DFT results

Sc2HfNbGe2 (space group No. 115) was studied in r2SCAN, where its volume per atom equals 19.7 A^3/atom. Na4InBr5 (space group I4/m) was studied in PBEsol, where its volume per atom equals 28.1 A^3/atom. MgPd3Au3 (space group No. 176) was studied in r2SCAN+D3(BJ)-ATM, where its volume per atom equals 16.1 A^3/atom. Within PBEsol, Nb3VCr2Co2 (space group No. 107) is found to have a volume per atom of 13.5 A^3/atom. Ba2PbBr3I3 (space group No. 189) was studied in PBEsol, where its volume per atom equals 33.9 A^3/atom. In2ScAgPd2 (space group No. 107) was studied in r2SCAN, where its volume per atom equals 18.4 A^3/atom. Within SevenNet-0 (machine-learned potential), Ti4W (space group P21/m) is found to have a volume per atom of 16.7 A^3/atom. Within GAM, Cd3Zn2Te3Se2 (space group Cm) is found to have a volume per atom of 32.7 A^3/atom. Within r2SCAN, LiScTi2O6 (space group Pmc21) is found to have a volume per atom of 10.2 A^3/atom. Within r2SCAN, RaPtBr6 (space group R-3m) is found to have a volume per atom of 32.1 A^3/atom. RuRh3 (space group P4/mmm) was studied in SevenNet-0 (machine-learned potential), where its volume per atom equals 14.2 A^3/atom. Within MACE-MPA-0 (machine-learned potential), CrCo2 (space group No. 11) is found to have a volume per atom of 10.6 A^3/atom. VGaO2 (space group R-3m) was studied in r2SCAN, where its volume per atom equals 10.9 A^3/atom. YZrBi (space group No. 139) was studied in PET-OMat-S (machine-learned potential), where its volume per atom equals 26.7 A^3/atom. Within r2SCAN, TaNbN (space group No. 11) is found to have a volume per atom of 13.6 A^3/atom. Pd3Ni3Ag2AuIn6 (space group No. 146) was studied in r2SCAN, where its volume per atom equals 18.0 A^3/atom. ordered In0.2Al0.8Sb (space group No. 119) was studied in PET-MAD-S 1.6 (machine-learned potential), where its volume per atom equals 30.6 A^3/atom. CsVSSe2 (space group No. 2) was studied in PET-OMat-S (machine-learned potential), where its volume per atom equals 31.3 A^3/atom. WRhNi6 (space group No. 139) was studied in SevenNet-l3i5 (machine-learned potential), where its volume per atom equals 11.9 A^3/atom. Within r2SCAN, Mg2Pb3Se3S2 (space group Imm2) is found to have a volume per atom of 25.0 A^3/atom. Within PBEsol, Nb6Zn2MgIn3 (space group No. 107) is found to have a volume per atom of 17.6 A^3/atom. Within PET-MAD-S 1.6 (machine-learned potential), ordered Pd2Al0.5Ga0.5S3 (space group No. 1) is found to have a volume per atom of 19.1 A^3/atom. NbC2 (space group No. 194) was studied in r2SCAN, where its volume per atom equals 9.2 A^3/atom. HfTeSe4 (space group C2/m) was studied in HSE06+D3, where its volume per atom equals 26.9 A^3/atom. Within r2SCAN, LaNi2SbN (space group No. 63) is found to have a volume per atom of 16.3 A^3/atom. As measured, Ta (P-421m) has a volume of 18.44 Å³/atom (295 K, diffraction). Within PBEsol, Ta (space group Pm-3n) is found to have a volume per atom of 18.1 A^3/atom. Pt2ZnGa2 (space group P4/mbm) was studied in PET-OMat-S (machine-learned potential), where its volume per atom equals 16.2 A^3/atom. Within r2SCAN, ordered Pt2Al2.5In0.5 (space group No. 8) is found to have a volume per atom of 16.6 A^3/atom. MoPd3 (space group R-3m) was studied in PET-OMat-S (machine-learned potential), where its volume per atom equals 15.3 A^3/atom. Hf4SiC2 (space group No. 63) was studied in r2SCAN, where its volume per atom equals 15.4 A^3/atom. Within HSE06+D3, Hf2ZrS3Se3 (space group No. 157) is found to have a volume per atom of 24.3 A^3/atom. Within PET-OMat-S (machine-learned potential), Sr4Ca2Pt3Li3 (space group No. 1) is found to have a volume per atom of 31.2 A^3/atom.